DFT results

AlGa3Ge2Rb4Si2 (space group Imm2), +2.4% strain along the [001] axis, no transverse cell relaxation by r²SCAN-L → calculated band gap 0.2 eV
CsNa2Sb (space group R3m) by r2SCAN meta-GGA → density 2.890 g/cm³, mean distance to the nearest neighbour 3.268 Å, lattice constant a 5.406 Å, lattice constant c 20.48 Å, mean distance from the Sb site to its 6 nearest neighbours 3.172 Å
BaMgSe2 (space group P63/mmc) by r2SCAN meta-GGA → calculated smallest direct gap 2.281 eV
Au2PSr (space group I-4m2) by r2SCAN meta-GGA → volume 23 Å³/atom
YZr3Al8 (space group R3m) by MACE-MPA-0 (machine-learned potential) → bulk modulus 121 GPa
RbCdClBr2 (space group P21/m) by WC → volume 32 Å³/atom
Cu2GeHgS2Te2 (space group Fmm2) by r²SCAN+SOC → formation energy -0.2 eV/atom
SrYPb4 (space group I-4m2) by optB88-vdW (remark: doubtful: it relaxed to a cell whose proportions differ from the given one's by over 8%) → density of states within about 0.2 eV of the Fermi level 0.648 states/eV per atom
In5Ga2P5As2 (space group R3m), -1.5% biaxial strain in the (0001) plane by DFT (PBEsol) (remark: without LO-TO splitting) → highest zone-center phonon frequency 365 cm-1
Cu2NbTa2W (space group Cmmm) by HSE12s → volume 16 Å³/atom
SSeTlY (space group P-6m2), uniaxial strain ∥ [0001]: -1.2% by LC-ωPBE (remark: without LO-TO splitting) → highest zone-center phonon frequency 308 cm-1
Al5As5InP (space group Pmm2), under 8 GPa by DD-r²SCANH → calculated band gap 2.0 eV
AuCuF6 (space group R-3) by HISS → calculated band gap 1.1 eV
Pt2SSe4TaTe (space group Cm) by r²SCAN+D3(BJ) → formation energy -0.5 eV/atom
AsBiO6Sr (space group P312), -2.4% biaxial strain parallel to (0001) by DFT (PBEsol) → volume 14 Å³/atom
BaClHO (space group P6_3mc), with the lattice vectors of BaHOBr by DFT (PBEsol) → lowest optical phonon at the zone centre (negative if imaginary) 21.41 cm⁻¹, mean electronic relative permittivity 2.762, long-wavelength refractive index (mean over directions) 1.662, birefringence (extraordinary less ordinary index) -0.034
Mg2TiO4 (space group C2/m), on the lattice of Mg2ZrO4 by G0W0+BSE → binding energy of the lowest direct exciton 1.470 eV, energy of the lowest bright exciton 3.404 eV, refractive index at 589 nm with excitons 2.044; vs experimental value: unstrained Mg2TiO4 (cubic, Fd-3m): refractive index 1.959 (at 589 nm)
AgGa4InS3Se4Te (space group Cm) by B3LYP (remark: doubtful: it includes the strain energy of another functional's geometry) → energy of mixing from AgInGa4S4Se4 and AgInGa4Te4Se4 in the P-42m structure -0.452 meV/atom
marcasite-type FeSe2 by WC → calculated band gap 0.3 eV; vs experimental value: band gap 0.9 eV
Ba2CrO6Sb (space group Fm-3m) by r²SCAN+SOC → largest spin moment on one atom 2.799 μB, largest orbital moment on one atom, in size 0.034 μB
In4N2PSb (space group P-4m2) by r²SCAN-L → density of states within about 0.2 eV of the Fermi level 0.251 states/eV per atom
P2SrZn2 (space group P-3m1), under 12 GPa by vdW-DF-C09 → volume 18 Å³/atom
scheelite-type CaMoO4, uniaxial strain ∥ [001]: -1% by MACE-MPA-0 (machine-learned potential) → energy relative to the unstrained cell 0.387 meV/atom, uniaxial stress, positive in tension -0.908 GPa
Ca3WO6 (space group P21/c), +2.4% biaxial strain in the (100) plane by r2SCAN meta-GGA → volume 13 Å³/atom; vs experimental value: unstrained Ca3WO6 (P21/c): volume 12.91 Å³/atom (diffraction)